Computed values

[DFT-PBEsol] Na4GaICl4 (C2/m): shear modulus (Hill average) = 11.55 GPa, Young's modulus (Hill average) = 29.67 GPa, highest zone-centre vibration of the computed cell = 194.4 cm⁻¹, energy of mixing from Na4GaI5 and Na4GaCl5 in the C2/m structure = 24.94 meV/atom, Poisson's ratio (Hill average) = 0.285, longitudinal speed of sound in a polycrystal = 3.666 km/s
[PET-OMAD-S (machine-learned potential)] LaAgMoWO8 (I-4): shear modulus (Hill average) = 18.97 GPa, Young's modulus (Hill average) = 52.52 GPa, elastic constant C11 = 103.8 GPa, elastic constant C12 = 52.35 GPa, elastic constant C13 = 65.09 GPa, elastic constant C33 = 112.0 GPa
[PET-OMAD-S (machine-learned potential)] CuHgInTe3 (Cm): shear modulus (Hill average) = 15.51 GPa, Young's modulus (Hill average) = 41.74 GPa, Poisson's ratio (Hill average) = 0.346, longitudinal speed of sound in a polycrystal = 3.125 km/s, transverse speed of sound in a polycrystal = 1.517 km/s, elastic Debye temperature = 161.1 K
[Stillinger-Weber (force field)] Zn3HgS2Se2 (C2): shear modulus (Hill average) = 30.71 GPa, Young's modulus (Hill average) = 81.30 GPa, highest zone-centre vibration of the computed cell = 438.6 cm⁻¹, energy of mixing from Hg2SSe and Zn2SSe in the I-42d structure = 9.816 meV/atom, Poisson's ratio (Hill average) = 0.324, longitudinal speed of sound in a polycrystal = 4.558 km/s
[PET-OMAD-S (machine-learned potential)] CaInN (P4/nmm): shear modulus (Hill average) = 48.86 GPa, Young's modulus (Hill average) = 120.7 GPa, elastic constant C11 = 125.3 GPa, elastic constant C12 = 49.50 GPa, elastic constant C13 = 32.90 GPa, elastic constant C33 = 215.4 GPa
[DFT-r2SCAN] wakefieldite (YVO4): shear modulus (Hill average) = 53.35 GPa, Young's modulus (Hill average) = 142.1 GPa, elastic constant C11 = 254.5 GPa, elastic constant C12 = 50.51 GPa, elastic constant C13 = 88.70 GPa, elastic constant C33 = 319.1 GPa; vs measured: Young's modulus 133 GPa, C11 244.5 GPa (zircon, 300 K, ultrasonic), C12 48.9 GPa, C13 81.2 GPa, C33 313.7 GPa (zircon, 300 K, ultrasonic)
[MACE-MPA-0 (machine-learned potential)] ScZn3GaS6 (R3m): shear modulus (Hill average) = 26.19 GPa, Young's modulus (Hill average) = 68.82 GPa, elastic constant C11 = 102.5 GPa, elastic constant C12 = 45.02 GPa, elastic constant C13 = 40.11 GPa, elastic constant C33 = 99.74 GPa
[PET-OMAD-S (machine-learned potential)] In4BP5 (R3m): shear modulus (Hill average) = 27.26 GPa, Young's modulus (Hill average) = 72.47 GPa, elastic constant C11 = 97.57 GPa, elastic constant C12 = 56.29 GPa, elastic constant C13 = 45.81 GPa, elastic constant C33 = 153.7 GPa
[MACE-MPA-0 (machine-learned potential)] Hf3TaN (Pm-3m): shear modulus (Hill average) = 62.68 GPa, Young's modulus (Hill average) = 168.0 GPa, elastic constant C11 = 233.2 GPa, elastic constant C12 = 145.7 GPa, elastic constant C44 = 79.76 GPa, Poisson's ratio (Hill average) = 0.340
[DFT-r2SCAN] MnFeO3 (R3): shear modulus (Hill average) = 76.12 GPa, Young's modulus (Hill average) = 202.2 GPa, elastic constant C11 = 312.1 GPa, elastic constant C12 = 159.7 GPa, elastic constant C13 = 132.6 GPa, elastic constant C33 = 292.3 GPa
[SevenNet-l3i5 (machine-learned potential)] ordered GaTa0.5Nb0.5O4 (Cmmm): shear modulus (Hill average) = 83.16 GPa, Young's modulus (Hill average) = 216.1 GPa, Poisson's ratio (Hill average) = 0.299, longitudinal speed of sound in a polycrystal = 6.636 km/s, transverse speed of sound in a polycrystal = 3.551 km/s, elastic Debye temperature = 525.3 K
[PET-MAD-S 1.6 (machine-learned potential)] InGa5AlSb7 (R3m): shear modulus (Hill average) = 26.26 GPa, Young's modulus (Hill average) = 66.49 GPa, elastic constant C11 = 86.91 GPa, elastic constant C12 = 29.38 GPa, elastic constant C13 = 24.59 GPa, elastic constant C33 = 95.60 GPa
[DFT-PBEsol] Ge2PN3 (P2_1) (remark: doubtful: it relaxed to a cell whose proportions differ from the given one's by over 8%): shear modulus (Hill average) = 60.32 GPa, Young's modulus (Hill average) = 145.9 GPa, highest zone-centre vibration of the computed cell = 951.0 cm⁻¹, Poisson's ratio (Hill average) = 0.209, longitudinal speed of sound in a polycrystal = 5.697 km/s, transverse speed of sound in a polycrystal = 3.455 km/s
[PET-OMat-S (machine-learned potential)] Rb2AuCl (R3m): shear modulus (Hill average) = 4.83 GPa, Young's modulus (Hill average) = 12.64 GPa, elastic constant C11 = 15.32 GPa, elastic constant C12 = 7.61 GPa, elastic constant C13 = 7.89 GPa, elastic constant C33 = 23.17 GPa
[PET-OMAD-S (machine-learned potential)] BeSiBi2 (I-42d): shear modulus (Hill average) = 28.26 GPa, Young's modulus (Hill average) = 71.72 GPa, elastic constant C11 = 75.57 GPa, elastic constant C12 = 38.42 GPa, elastic constant C13 = 39.30 GPa, elastic constant C33 = 80.71 GPa
[PET-MAD-S 1.6 (machine-learned potential)] CsF3 (R-3m): shear modulus (Hill average) = 9.24 GPa, Young's modulus (Hill average) = 23.92 GPa, elastic constant C11 = 37.55 GPa, elastic constant C12 = 13.27 GPa, elastic constant C13 = 3.38 GPa, elastic constant C33 = 60.09 GPa
[PET-OMat-S (machine-learned potential)] Zr3PtRh2Zn3 (P-62m): shear modulus (Hill average) = 39.46 GPa, Young's modulus (Hill average) = 108.2 GPa, elastic constant C11 = 194.0 GPa, elastic constant C12 = 121.5 GPa, elastic constant C13 = 118.6 GPa, elastic constant C33 = 156.7 GPa
[DFT-PBEsol] Ca2MgNBi (P4/mmm): shear modulus (Hill average) = 51.39 GPa, Young's modulus (Hill average) = 121.6 GPa, elastic constant C11 = 128.5 GPa, elastic constant C12 = 17.48 GPa, elastic constant C13 = 40.77 GPa, elastic constant C33 = 122.2 GPa
[DFT-PBEsol] ordered Pb2PI0.5Br0.5 (P2/m): shear modulus (Hill average) = 21.82 GPa, Young's modulus (Hill average) = 56.15 GPa, Poisson's ratio (Hill average) = 0.286, longitudinal speed of sound in a polycrystal = 3.068 km/s, transverse speed of sound in a polycrystal = 1.678 km/s, elastic Debye temperature = 180.5 K
[PET-MAD-S 1.6 (machine-learned potential)] SrGaPO (P3m1): shear modulus (Hill average) = 43.93 GPa, Young's modulus (Hill average) = 110.6 GPa, elastic constant C11 = 150.3 GPa, elastic constant C12 = 48.95 GPa, elastic constant C13 = 43.78 GPa, elastic constant C33 = 120.7 GPa
[DFT-PBEsol] PbCd3Se3S (Cm): shear modulus (Hill average) = 6.09 GPa, Young's modulus (Hill average) = 17.42 GPa, highest zone-centre vibration of the computed cell = 272.4 cm⁻¹, energy of mixing from PbCd3Se4 and PbCd3S4 in the I-42m structure = -0.895 meV/atom, Poisson's ratio (Hill average) = 0.430, longitudinal speed of sound in a polycrystal = 2.936 km/s
[PET-OMAD-S (machine-learned potential)] GeSi4C5 (I-4m2): shear modulus (Hill average) = 164.7 GPa, Young's modulus (Hill average) = 390.0 GPa, elastic constant C11 = 457.2 GPa, elastic constant C12 = 30.73 GPa, elastic constant C13 = 130.6 GPa, elastic constant C33 = 354.0 GPa
[PET-OMat-S (machine-learned potential)] CuIn5S4Se4 (P-42m): shear modulus (Hill average) = 15.55 GPa, Young's modulus (Hill average) = 39.35 GPa, elastic constant C11 = 40.54 GPa, elastic constant C12 = 23.85 GPa, elastic constant C13 = 20.88 GPa, elastic constant C33 = 39.29 GPa
[PET-MAD-S 1.6 (machine-learned potential)] Ba4H4IBr3 (I4mm): shear modulus (Hill average) = 16.85 GPa, Young's modulus (Hill average) = 42.39 GPa, elastic constant C11 = 63.69 GPa, elastic constant C12 = 13.82 GPa, elastic constant C13 = 20.97 GPa, elastic constant C33 = 33.07 GPa
[PET-MAD-S 1.6 (machine-learned potential)] W2NbSb (P4_2/mmc): shear modulus (Hill average) = 93.29 GPa, Young's modulus (Hill average) = 244.4 GPa, elastic constant C11 = 424.4 GPa, elastic constant C12 = 116.3 GPa, elastic constant C13 = 116.8 GPa, elastic constant C33 = 383.8 GPa
[PET-OMAD-S (machine-learned potential)] alpha-HgS: shear modulus (Hill average) = 14.09 GPa, Young's modulus (Hill average) = 35.30 GPa, elastic constant C11 = 38.22 GPa, elastic constant C12 = 9.81 GPa, elastic constant C13 = 18.09 GPa, elastic constant C33 = 51.77 GPa; vs measured: C11 35.36 GPa (cinnabar, single crystal), C12 7.02 GPa (α (cinnabar), single crystal, constant electric field), C13 8.66 GPa (cinnabar, single crystal), C33 50.92 GPa (cinnabar, single crystal)
[PET-MAD-S 1.6+D3(BJ) (machine-learned potential)] BaCdH2O2At2 (Cm): shear modulus (Hill average) = 6.98 GPa, Young's modulus (Hill average) = 18.73 GPa, Poisson's ratio (Hill average) = 0.342, longitudinal speed of sound in a polycrystal = 2.225 km/s, transverse speed of sound in a polycrystal = 1.089 km/s, elastic Debye temperature = 124.8 K
[PET-OMAD-S (machine-learned potential)] Al4BAs5 (R3m): shear modulus (Hill average) = 39.80 GPa, Young's modulus (Hill average) = 101.5 GPa, elastic constant C11 = 128.9 GPa, elastic constant C12 = 48.78 GPa, elastic constant C13 = 40.98 GPa, elastic constant C33 = 159.3 GPa
[PET-OMat-S (machine-learned potential)] AuCu4Ag (F-43m): shear modulus (Hill average) = 38.83 GPa, Young's modulus (Hill average) = 105.5 GPa, elastic constant C11 = 162.4 GPa, elastic constant C12 = 104.8 GPa, elastic constant C44 = 47.42 GPa, Poisson's ratio (Hill average) = 0.358
[PET-MAD-S 1.6+D3(BJ) (machine-learned potential)] B4PAsSb2 (Amm2): shear modulus (Hill average) = 107.2 GPa, Young's modulus (Hill average) = 252.0 GPa, Poisson's ratio (Hill average) = 0.176, Vickers hardness (empirical estimate) = 16.18 GPa, longitudinal speed of sound in a polycrystal = 7.077 km/s, transverse speed of sound in a polycrystal = 4.439 km/s
[SevenNet-l3i5 (machine-learned potential)] MnNbAl (P63/mmc): shear modulus (Hill average) = 46.47 GPa, Young's modulus (Hill average) = 124.3 GPa, elastic constant C11 = 208.9 GPa, elastic constant C12 = 120.0 GPa, elastic constant C13 = 71.39 GPa, elastic constant C33 = 209.3 GPa
[DFT-PBEsol] KCO3 (R-3c): shear modulus (Hill average) = 5.54 GPa, Young's modulus (Hill average) = 15.00 GPa, elastic constant C11 = 30.63 GPa, elastic constant C12 = 13.44 GPa, elastic constant C13 = 14.22 GPa, elastic constant C33 = 16.74 GPa